Calculated properties

Cs3TaTe2Po2 [Fmm2]; HSE; lowest optical phonon at the zone centre (negative if imaginary) 23.77 cm⁻¹
InAlN₂ [R3m]; evGW0@r2SCAN; calculated smallest direct gap 1.933 eV; vs experimental value: Al0.5In0.5N (alloy, wurtzite, P63mc): optical gap 2.56 eV (film, sputtered on sapphire, degenerate n-type 10^20-10^21 cm-3, Burstein-Moss shifted)
CaYSn₂ [P4/mmm]; MACE-MPA-0 (machine-learned potential) (remark: without LO-TO splitting); top optical phonon 184 cm-1
tetragonal SiS₂ [I-42d]; GGA-PBEsol; volume 21.7 Å³/atom; vs experimental value: volume 21.34 Å³/atom (diffraction)
RbTlI₂ [R3m]; GGA-PBEsol; bulk modulus 14 GPa
GaPbIO₆ [P312]; HSE; calculated smallest direct gap 3.445 eV
PdPbF6 [R-3m]; DFT-LDA; volume 12.3 Å³/atom
Sc₃MgO [Pm-3m]; SevenNet-l3i5 (machine-learned potential); shear modulus (Hill average) 37.27 GPa; Young's modulus (Hill average) 99.55 GPa; elastic constant C11 139.3 GPa; elastic constant C12 81.86 GPa; elastic constant C44 44.38 GPa; Poisson's ratio (Hill average) 0.336
Ti₄Mo₃Pt [Pmmm]; GGA-PBEsol; elastic Debye temperature 343.6 K
Cs₂SnS₂O₈ [R-3m]; DFT-LDA; volume 15.3 Å³/atom
B2 RhAl [Pm-3m], +1% biaxial strain in the (111) plane; SCAN; calculated band gap 0.00 eV
beta-Mg₂Si; PBEsol+D3(BJ); volume 20.7 Å³/atom; vs experimental value: volume 21.22 Å³/atom (diffraction)
Ba₃SrTaNbO₉ [P3m1]; TASK; calculated band gap 4.30 eV
ScNiAs [F-43m], on the lattice of ScPdAs; r²SCAN; mean distance to the nearest neighbour 2.643 Å; mean distance from the Ni site to its 8 nearest neighbours 2.643 Å
SnGe₅N₈ [F-43m]; HSE; calculated band gap 3.04 eV
CrMo2Pd6Zn3 [Cmmm]; GGA-PBEsol (remark: not the ground state); density of states within about 0.4 eV of the Fermi level 0.600 states/eV per atom; spin polarisation near the Fermi level 24.89 %; shear modulus (Hill average) 85.93 GPa; Young's modulus (Hill average) 223.1 GPa; largest spin moment on one atom 2.784 μB; Poisson's ratio (Hill average) 0.298